DFT results

* BiTeF in P63mc: r²SCAN with spin-orbit coupling spin splitting at the valence edge in r2SCAN 240 meV, spin splitting at the conduction edge in r2SCAN 775 meV, valley splitting of the valence edge in r2SCAN 0.000 meV
* BeNaAs in P4/nmm: DFT (r2SCAN) volume 17.2 Å³/atom [experiment: BeNaAs (P63/mmc): volume 18.85 Å³/atom (diffraction)]
* KMnH3 in P63/mmc: DFT (r2SCAN) volume 14.5 Å³/atom
* Al3Mg3N5 in R3m: hybrid DFT (HSE06) magnetic moment 0.00 μB/atom
* ScCuBaTe3 in Cmcm: hybrid DFT (HSE06) calculated least direct gap 1.28 eV, density 5.90 g/cm³, energy above competing phases -26 meV/atom
* Mn3W2B5 in Amm2: DFT (r2SCAN) energy above competing phases 11 meV/atom, states at Fermi level 0.28 per eV per atom
* AuNi4Eu in F-43m: DFT (r2SCAN) density 11.31 g/cm³, energy above competing phases 164 meV/atom, cohesive energy 4.16 eV/atom, states at Fermi level 1.43 per eV per atom
* MnNiK2Te3 in Cm: DFT (r2SCAN) density 4.28 g/cm³, energy above competing phases 120 meV/atom, cohesive energy 3.06 eV/atom
* POCl5 in P21/m: r²SCAN+D4 strength of the strongest infrared line 469 km/mol per formula unit, strength per volume of all the infrared lines 7.77 km/mol per Å³, share of the strongest infrared line in the strength of all 34 %, highest vibration at Γ, without the longitudinal shift 1263 cm⁻¹
* SrFeSn2O6 in P63/mcm: a learned potential, on a structure that the potential relaxed and DFT didn't volume by a learned potential, on a structure that it relaxed and DFT didn't 14.61 Å³ per atom, formation energy by a learned potential, on a structure that it relaxed and DFT didn't -2.125 eV per atom, energy above rivals by a learned potential, on a structure that it relaxed and DFT didn't 77 meV per atom
* Au3TlSe2 in P-3m1: HSEsol magnetic moment 0.00 μB/atom
* MgLi2Cl4 in P-3m1: a learned potential, which relaxed it where DFT didn't volume, as a learned potential alone relaxes it 20.82 Å³ per atom, formation energy, as a learned potential alone relaxes it -2.091 eV per atom, energy above rivals, as a learned potential alone relaxes it 85 meV per atom
* MnSe2O5 in C2/c: PBEsol+DMFT at 600 K magnetic ions' share of the states at the poorer edge of the gap by DMFT, taken as 0 if there is no gap or a wide band sets it 2 %, mean lasting moment of the Mn atoms by DMFT 4.9 μB
* MgNaSb in P4/nmm: hybrid DFT (HSE06) calculated band gap 1.60 eV
* WBeO4 in P3121: DFT (r2SCAN) calculated least direct gap 5.38 eV
* CaSiF6 in R-3: hybrid DFT (HSE06) volume 15.1 Å³/atom